Relaxed structures from a DFT study of interstitial Ru in GaAs (F-43m)

They can include metastable forms and reference structures, such as a clean host or a free molecule. Learned potentials proposed many of the starting structures, and made any amorphous part.

A periodic cell (As27Ga27Ru, charge -1, net moment 1 μB), relaxed in r2SCAN:
55
Lattice="-8.502 0 8.502 0 8.502 8.502 -8.502 8.502 0" pbc="T T T"
Ga -2.812 0.142 2.818
Ga -5.69 2.873 2.821
Ga -5.677 8.479 2.84
As -7.109 7.067 4.245
As -4.251 4.261 4.254
As -9.878 9.975 4.269
Ga -5.687 0.143 5.694
Ga -2.814 2.872 5.685
Ga -5.683 5.67 5.678
Ga -8.545 8.453 5.658
Ga -2.832 8.475 5.664
Ga -5.74 11.178 5.772
As -9.968 7.013 7.042
As -7.093 4.24 7.086
As -4.24 7.066 7.098
As -7.13 9.819 7.141
As -12.732 9.974 7.124
As -9.887 12.776 7.106
Ga -8.507 0.047 8.501
Ga -8.501 5.669 8.506
Ga -5.649 8.447 8.544
Ga -11.352 8.451 8.466
Ga -8.498 11.328 8.505
Ga -14.158 11.372 8.54
Ga -11.318 14.183 8.532
As -9.912 4.24 9.925
As -12.761 7.072 9.916
As -9.861 9.816 9.872
As -15.572 9.93 9.933
As -4.271 9.974 9.889
As -12.708 12.749 9.936
As -7.115 12.783 9.905
As -9.933 15.655 9.927
As -7.031 7.011 9.971
Ga -11.258 11.172 11.231
Ga -11.323 5.67 11.332
Ga -8.558 14.184 11.328
Ga -8.456 8.447 11.356
Ga -16.951 11.375 11.356
Ga -14.035 14.205 11.455
As -7.124 9.975 12.742
Ru -12.76 12.422 12.735
As -9.971 12.747 12.705
As -9.892 7.062 12.769
As -12.754 9.826 12.752
As -15.537 12.743 12.799
As -12.753 15.825 12.757
Ga -11.469 14.202 14.056
Ga -8.558 11.379 14.152
Ga -16.947 14.178 14.184
As -9.94 9.933 15.572
As -12.802 12.755 15.574
As -15.575 15.656 15.584
Ga -11.351 11.375 16.97
Ga -14.188 14.191 16.981

A periodic cell (As27Ga27Ru, charge -1, net moment 1 μB), relaxed in HSE06:
55
Lattice="-8.502 0 8.502 0 8.502 8.502 -8.502 8.502 0" pbc="T T T"
Ga -2.811 0.135 2.818
Ga -5.685 2.87 2.823
Ga -5.674 8.488 2.84
As -7.104 7.067 4.237
As -4.251 4.268 4.255
As -9.879 9.974 4.269
Ga -5.688 0.136 5.693
Ga -2.817 2.87 5.684
Ga -5.682 5.673 5.681
Ga -8.544 8.449 5.658
Ga -2.834 8.484 5.665
Ga -5.746 11.181 5.769
As -9.97 7.01 7.039
As -7.093 4.238 7.087
As -4.232 7.066 7.097
As -7.138 9.819 7.147
As -12.736 9.973 7.125
As -9.894 12.785 7.101
Ga -8.505 0.047 8.502
Ga -8.501 5.672 8.505
Ga -11.351 8.448 8.465
Ga -5.65 8.445 8.544
Ga -8.499 11.34 8.505
Ga -14.155 11.377 8.544
Ga -11.324 14.177 8.54
As -9.913 4.239 9.922
As -12.768 7.071 9.915
As -9.855 9.816 9.865
As -15.572 9.936 9.934
As -4.266 9.973 9.886
As -12.71 12.749 9.945
As -7.107 12.789 9.911
As -9.93 15.65 9.925
As -7.03 7.008 9.974
Ga -11.253 11.176 11.234
Ga -11.322 5.672 11.329
Ga -8.557 14.18 11.332
Ga -8.457 8.444 11.357
Ga -16.953 11.378 11.358
Ga -14.033 14.199 11.463
As -7.124 9.975 12.743
Ru -12.762 12.407 12.734
As -9.969 12.748 12.706
As -9.898 7.062 12.776
As -12.754 9.833 12.753
As -15.539 12.744 12.797
As -12.752 15.824 12.758
Ga -11.472 14.194 14.049
Ga -8.558 11.381 14.151
Ga -16.947 14.174 14.18
As -9.938 9.936 15.574
As -12.802 12.755 15.566
As -15.578 15.65 15.585
Ga -11.353 11.379 16.965
Ga -14.183 14.185 16.975

A periodic cell (As27Ga27Ru, charge +4, net moment 2 μB), relaxed in HSE06:
55
Lattice="-8.502 0 8.502 0 8.502 8.502 -8.502 8.502 0" pbc="T T T"
Ga -0.127 0.183 0.104
Ga -5.649 5.679 0.146
Ga -2.713 0.182 2.691
Ga -0.082 2.805 2.728
Ga -5.651 2.856 2.854
Ga -8.46 5.684 2.858
Ga -2.845 5.665 2.85
Ga -5.661 8.483 2.857
As -4.249 4.26 4.252
As -7.062 7.084 4.258
As -9.888 9.935 4.301
Ga -5.665 0.128 5.654
Ga -8.467 2.858 5.667
Ga -2.852 2.861 5.652
Ga -11.177 5.676 5.672
Ga -5.657 5.668 5.661
Ga -0.139 5.692 5.658
Ga -8.462 8.484 5.66
Ga -2.847 8.481 5.665
Ga -5.639 11.202 5.68
As -7.068 4.26 7.068
As -9.886 7.117 7.108
As -4.251 7.082 7.066
As -12.723 9.92 7.098
As -7.093 9.902 7.104
As -9.922 12.728 7.103
Ga -11.283 2.831 8.544
Ga -5.667 2.861 8.464
Ga -8.471 5.665 8.471
Ga -2.852 5.685 8.466
Ga -11.312 8.516 8.509
Ga -5.652 8.481 8.471
Ga -8.489 11.333 8.503
As -9.919 4.307 9.901
As -12.712 7.117 9.936
As -7.107 7.117 9.892
As -15.521 9.933 9.929
As -9.912 9.937 9.911
As -4.295 9.945 9.883
As -12.72 12.727 9.898
As -7.094 12.729 9.936
As -9.908 15.54 9.912
Ga -5.658 5.696 11.174
Ga -8.508 8.521 11.312
Ga -11.319 11.334 11.332
As -9.925 7.116 12.715
As -12.719 9.901 12.726
As -7.098 9.925 12.722
As -9.885 12.731 12.723
As -12.669 15.534 12.72
As -15.538 12.703 12.79
Ru -14.214 14.281 14.108
As -9.94 9.947 15.524
As -12.772 12.755 15.548
As -15.605 15.533 15.651

A periodic cell (As27Ga27Ru, charge +1, net moment 1 μB), relaxed in HSE06:
55
Lattice="-8.502 0 8.502 0 8.502 8.502 -8.502 8.502 0" pbc="T T T"
Ga -2.817 2.791 0.067
Ga -5.7 5.667 0.063
Ga -2.833 5.654 2.846
Ga -5.7 8.518 2.826
As -4.261 4.236 4.242
As -7.113 7.067 4.228
As -9.915 9.9 4.233
Ga -2.836 2.816 5.638
Ga -5.691 5.654 5.637
Ga -8.511 8.484 5.638
Ga -11.322 5.708 5.8
Ga -5.697 11.275 5.808
As -7.126 4.234 7.03
As -4.266 7.082 7.032
As -12.755 9.883 7.034
As -9.899 12.735 7.033
As -9.893 7.102 7.126
As -7.124 9.865 7.123
Ga -5.707 2.791 8.415
Ga -2.824 5.668 8.418
Ga -8.511 5.611 8.495
Ga -11.384 8.482 8.496
Ga -5.639 8.482 8.492
Ga -0.012 8.488 8.491
Ga -8.514 11.347 8.495
As -12.78 12.743 9.79
As -7.129 7.103 9.866
As -15.588 9.905 9.882
As -9.901 9.866 9.871
As -9.94 15.569 9.868
As -9.9 4.233 9.956
As -12.76 7.082 9.953
As -4.267 9.884 9.955
As -7.125 12.735 9.955
Ga -5.7 5.706 11.191
Ga -11.335 11.28 11.177
Ga -16.957 11.306 11.332
Ga -5.689 11.317 11.349
Ga -8.572 14.175 11.318
Ga -11.322 16.955 11.322
Ga -8.513 8.484 11.352
As -12.767 9.953 12.746
As -10.024 12.738 12.732
Ru -12.764 12.756 12.743
As -12.759 15.527 12.747
As -9.912 7.066 12.76
As -7.109 9.901 12.757
As -15.504 12.73 12.759
Ga -11.329 8.518 14.156
Ga -8.573 11.308 14.153
Ga -16.956 14.172 14.167
Ga -14.204 16.954 14.166
As -9.94 9.905 15.605
As -15.588 15.568 15.618
As -12.751 12.739 15.696

A periodic cell (As27Ga27Ru, charge -1, net moment 1 μB), relaxed in DD-RSH-CAM:
55
Lattice="-8.502 0 8.502 0 8.502 8.502 -8.502 8.502 0" pbc="T T T"
Ga -2.81 0.139 2.817
Ga -5.685 2.871 2.823
Ga -5.671 8.489 2.842
As -7.104 7.067 4.237
As -4.251 4.268 4.254
As -9.876 9.976 4.269
Ga -5.69 0.14 5.695
Ga -2.817 2.871 5.684
Ga -5.682 5.673 5.68
Ga -8.546 8.446 5.658
Ga -2.836 8.484 5.662
Ga -5.748 11.177 5.769
As -9.971 7.005 7.038
As -7.093 4.237 7.087
As -4.232 7.066 7.097
As -12.735 9.975 7.128
As -9.894 12.787 7.101
As -7.141 9.813 7.151
Ga -8.505 0.046 8.502
Ga -8.501 5.671 8.505
Ga -11.35 8.445 8.463
Ga -5.65 8.442 8.547
Ga -8.499 11.34 8.505
Ga -14.155 11.379 8.546
Ga -11.325 14.177 8.541
As -9.913 4.238 9.922
As -12.768 7.072 9.916
As -9.852 9.81 9.862
As -15.572 9.935 9.934
As -4.268 9.975 9.883
As -12.708 12.749 9.948
As -7.107 12.791 9.91
As -9.931 15.65 9.926
As -7.029 7.003 9.975
Ga -11.252 11.172 11.234
Ga -11.322 5.672 11.33
Ga -8.557 14.18 11.333
Ga -8.455 8.441 11.356
Ga -16.95 11.381 11.358
Ga -14.032 14.2 11.465
As -7.127 9.977 12.742
Ru -12.762 12.411 12.735
As -9.972 12.748 12.703
As -9.898 7.062 12.776
As -12.754 9.842 12.753
As -15.536 12.744 12.8
As -12.752 15.829 12.758
Ga -11.473 14.195 14.047
Ga -8.561 11.383 14.151
Ga -16.946 14.173 14.178
As -9.939 9.935 15.573
As -12.804 12.754 15.562
As -15.577 15.65 15.584
Ga -11.353 11.381 16.962
Ga -14.181 14.184 16.974

A periodic cell (As27Ga27Ru, charge +4, net moment 2 μB), relaxed in DD-RSH-CAM:
55
Lattice="-8.502 0 8.502 0 8.502 8.502 -8.502 8.502 0" pbc="T T T"
Ga -2.786 2.818 0.038
Ga -0.11 0.158 0.086
Ga -5.634 5.676 0.132
Ga -2.727 0.157 2.706
Ga -0.082 2.805 2.727
Ga -2.846 5.669 2.846
Ga -5.652 2.861 2.85
Ga -8.462 5.685 2.856
Ga -5.656 8.492 2.861
As -4.248 4.26 4.25
As -7.061 7.084 4.256
As -9.89 9.931 4.3
Ga -5.67 0.134 5.646
Ga -0.129 5.682 5.642
Ga -8.473 2.863 5.666
Ga -2.851 2.862 5.651
Ga -11.189 5.675 5.687
Ga -5.659 5.669 5.66
Ga -8.457 8.49 5.662
Ga -2.846 8.482 5.668
Ga -5.633 11.215 5.687
As -7.07 4.261 7.069
As -9.886 7.122 7.105
As -4.249 7.074 7.068
As -12.724 9.92 7.097
As -7.088 9.903 7.107
As -9.917 12.729 7.101
Ga -5.669 2.862 8.466
Ga -8.476 5.668 8.471
Ga -2.848 5.684 8.47
Ga -11.311 8.519 8.51
Ga -5.65 8.482 8.473
Ga -8.483 11.334 8.503
As -9.925 4.301 9.896
As -12.715 7.121 9.935
As -7.106 7.115 9.892
As -15.522 9.929 9.927
As -9.91 9.939 9.91
As -4.293 9.938 9.891
As -12.723 12.728 9.903
As -7.09 12.736 9.932
As -9.906 15.539 9.913
Ga -5.675 5.686 11.184
Ga -8.51 8.519 11.311
Ga -11.319 11.334 11.335
As -9.926 7.114 12.717
As -12.715 9.904 12.732
As -7.105 9.929 12.716
As -9.891 12.738 12.727
As -12.662 15.55 12.716
As -15.544 12.687 12.783
Ru -14.228 14.299 14.095
As -9.933 9.942 15.526
As -12.756 12.754 15.565
As -15.609 15.549 15.66
